formula  space group  system  functional  remark  result  lab value
TaNb2Hg6In3  Cmmm  -  DFT-LDA  -  density of states N(E) averaged over approximately EF ± 0.4 eV 0.561 states/eV per atom  -
AuCu3Zn4 intermetallic  P4/mmm  sheared by +1.5% between the [100] and [001] axes  PET-OMat-S (machine-learned potential)  -  lowest ω_opt(Γ) (< 0 if imaginary) 74.26 cm^-1  -
AgAu intermetallic  P4/nmm  -  r2SCAN-L  doubtful  mean Fermi speed 11.74 10⁵ m/s  -
YAg intermetallic  Pm-3m  -  r2SCAN meta-GGA  -  density of states N(E) averaged over approximately EF ± 0.2 eV 0.586 states/eV per atom; mean Fermi speed 6.149 10⁵ m/s; direction-averaged ωp 5.082 eV; product of resistivity and electron mean free path, averaged over directions 12.62 10⁻¹⁶ Ω m²  -
indium manganese oxide InMnO3  P63/mmc  P = 3 GPa  PBEsol+DMFT  -  highest long-lived on-site d-electron moment in the paramagnetic (PM) phase 3.859 Bohr magnetons; largest unscreened (instantaneous) d-shell local moment 3.946 Bohr magnetons  -
LiScAlBiO6  R3  +3% axial strain along [1-100] at fixed cross-section  r2SCAN meta-GGA  -  static relative permittivity 15.6  -
TaRe3 intermetallic  P2/m  -  LDA (VWN)  -  density of states N(E) averaged over approximately EF ± 0.2 eV 0.892 states/eV per atom; mean Fermi speed 5.143 10⁵ m/s  -
fcc silver  -  -  WC  -  V/N 16.9 Å3/atom  volume 16.87 Å³/atom (diffraction)
WSn2S5Te  P3m1  -  rVV10  -  V/N 22.7 Å3/atom  -
TaNb5As2P4  Imm2  -  r2SCAN meta-GGA  -  V/N 16.5 Å3/atom  -
Ta2VMnCo2 intermetallic  C2/m  -  r2SCAN meta-GGA  doubtful  density of states N(E) averaged over approximately EF ± 0.2 eV 0.880 states/eV per atom; electron spin polarization in an energy window around EF -1.44 %; maximum local spin moment 2.312 Bohr magnetons  -
L12 PtNi3  Pm-3m  -  MEAM (force field)  -  V/N 12.0 Å3/atom  -
HfWN  P31m  -  r2SCAN meta-GGA  -  density of states N(E) averaged over approximately EF ± 0.2 eV 0.279 states/eV per atom  -
CaCl2 (calcium chloride)  R-3m  -  r2SCAN+rVV10  -  V/N 27.4 Å3/atom  CaCl2 (Pnnm): volume 28.09 Å³/atom (diffraction)
Al4PAs2Sb  R3m  -  DFT (PBEsol)  -  hole effective mass mh* harmonically averaged over directions 0.264 m0; Voigt–Reuss–Hill shear modulus 37.30 GPa; Young's modulus E in the Hill approximation 94.80 GPa; C11 125.2 GPa; C12 43.30 GPa  -
calcium lanthanum titanium oxide CaLa2TiO6  R3  -  DFT (PBEsol)  -  static relative permittivity 32.7  -
MoV4 intermetallic  P-1  -  SG4  -  V/N 13.5 Å3/atom  -
Ba2CuO2Cl  R-3m  -  SevenNet-0 (machine-learned potential)  -  V/N 25.6 Å3/atom  volume 24.99 Å³/atom (diffraction)
ordered Sn0.3Si0.7  I-4m2  uniaxial [110] strain of -3%  DFT (PBEsol)  -  lowest ω_opt(Γ) (< 0 if imaginary) 25.58 cm^-1  -
barium tin nitride BaSnN  P42/mmc  -  MS-B86bl  doubtful: it includes the strain energy of another functional's geometry  formation enthalpy -0.13 eV per atom  -
SrCa2LaNi  P4/mmm  -1.5% biaxial strain in the (100) plane  HSE06 hybrid DFT  -  V/N 36.2 Å3/atom  -
ZnPbO3  R-3  -  r2SCAN meta-GGA  -  density 8.676 g cm⁻³; average nearest-neighbor distance ⟨dNN⟩ 2.064 Å; a-axis lattice constant 5.460 Å; lattice parameter c 14.26 Å; average distance from the Pb site to its 6 nearest neighbors 2.201 Å  -
Ga3SbN3As  P3m1  -  r2SCAN meta-GGA  without LO-TO splitting  top zone-centre optical mode 724 cm^-1  -
Hg2SnGeAs4  I-42m  -  r2SCAN meta-GGA  -  density of states N(E) averaged over approximately EF ± 0.4 eV 0.150 states/eV per atom; Γ-point frequency of the computational cell's topmost phonon branch 251.7 cm^-1  -
In3BP4  Amm2  -  DFT (PBEsol)  -  V/N 21.5 Å3/atom  -
TiMn2Ga intermetallic  Fm-3m  under biaxial strain of +1.2% in the (001) plane  r2SCAN meta-GGA  doubtful  lowest ω_opt(Γ) (< 0 if imaginary) 175.7 cm^-1  -
OsAu5  Cmmm  -  MACE-MPA-0 (machine-learned potential)  -  Voigt–Reuss–Hill shear modulus 31.32 GPa; Young's modulus E in the Hill approximation 87.99 GPa; Poisson's ratio νH in the Hill approximation 0.405; isotropic aggregate VP 3.233 km s⁻¹; transverse sound velocity vt of the polycrystalline aggregate 1.293 km s⁻¹; ΘD (elastic) 168.4 K  -
Rb2YScS4  P-3m1  -  DFT (PBEsol)  -  bulk modulus B0 49 GPa  -
rhodium nickel phosphide RhNiP  F-43m  with the lattice vectors of CuNiP  rSCAN  -  density of states N(E) averaged over approximately EF ± 0.2 eV 0.492 states/eV per atom; mean Fermi speed 4.754 10⁵ m/s; maximum local spin moment 0.000 Bohr magnetons  -
SrNiCuZn intermetallic  R3m  -  PBEsol+DMFT  -  highest long-lived on-site d-electron moment in the paramagnetic (PM) phase 0.060 Bohr magnetons; largest unscreened (instantaneous) d-shell local moment 0.876 Bohr magnetons; effective mass enhancement 1.132  -
CuPtSn8 intermetallic  C222  -  r2SCAN meta-GGA  -  lowest ω_opt(Γ) (< 0 if imaginary) 39.68 cm^-1  -
Li3TaO4 (lithium orthotantalate)  I-42m  -  r2SCAN meta-GGA  -  density 4.867 g cm⁻³; average nearest-neighbor distance ⟨dNN⟩ 1.901 Å; a-axis lattice constant 4.510 Å; lattice parameter c 8.914 Å; average distance from the Ta site to its 4 nearest neighbors 1.855 Å  -